We ran PET-OMat-S (machine-learned potential) on Zr3Co2Ga3 (P-62m) and found that its formation energy is -0.52 eV/atom. We ran r2SCAN on cubic MgTi2O4 and found that its magnetic moment is 0.27 μ_B/atom. We ran MACE-MPA-0 (machine-learned potential) on Cs2CuAuCl2Br4 (I4/mmm, No. 139) (uniaxial strain ε = -3% along [100]) and found that its volume is 34.5 Å^3/atom. When GaVO4 (gallium vanadate) (I41/a, No. 88) is calculated with PBEsol, the static dielectric constant ε0 is 10.3. We ran PBEsol on HgMg3S3Te (P3m1, No. 156) (remark: doubtful: the gap is so narrow that the bands may be crossed or inverted) and found that its computed direct band gap is 0.028 eV. When Bi2S3 (bismuth sulfide) (Pccn, No. 56) (+2.4% equibiaxial strain in (001)) is calculated with r2SCAN, the E(ε) − E(0) is 3.807 meV per atom and the average in-plane stress (σxx + σyy)/2 (tensile > 0) is 0.847 GPa. When Rb2GeBr2I2 (I4/mmm) (+2% biaxial strain in the (001) plane, other dimensions held) is calculated with r2SCAN, the electron effective mass is 0.22 mₑ. When MgS (Fm-3m) is measured, the volume is 17.61 Å³/atom (diffraction). When NiAs-type MgS (P63/mmc) is calculated with LDA, the volume is 17.0 Å^3/atom. In the lab, FeTe (P4/nmm) shows an ordered moment of 2.3 μB (for Fe, approximate). We ran WC on FeTe (iron telluride) (Fm-3m, No. 225) (remark: not the ground state) and found that its N(E) within ~0.2 eV of EF is 2.259 states/eV per atom, its Fermi velocity averaged over the Fermi surface is 2.149 10⁵ m/s, its spin polarization near EF is -76.80 % and its max. atomic spin moment ms is 2.533 Bohr magnetons. When PbTe (Fm-3m) is measured, the volume is 33.73 Å³/atom (diffraction). When PbTe (Pm-3m) is calculated with PBEsol, the volume is 29.8 Å^3/atom. When CeIrAl4Ga2 (P4/mmm) is calculated with PET-OMat-S (machine-learned potential) (remark: without LO-TO splitting), the maximum zone-center phonon frequency (no LO-TO splitting) is 338 1/cm. We ran PBEsol on Ca4ZnS5 (R-3m) (on the lattice of Ca4ZnSe5) and found that its electron effective mass is 0.33 mₑ.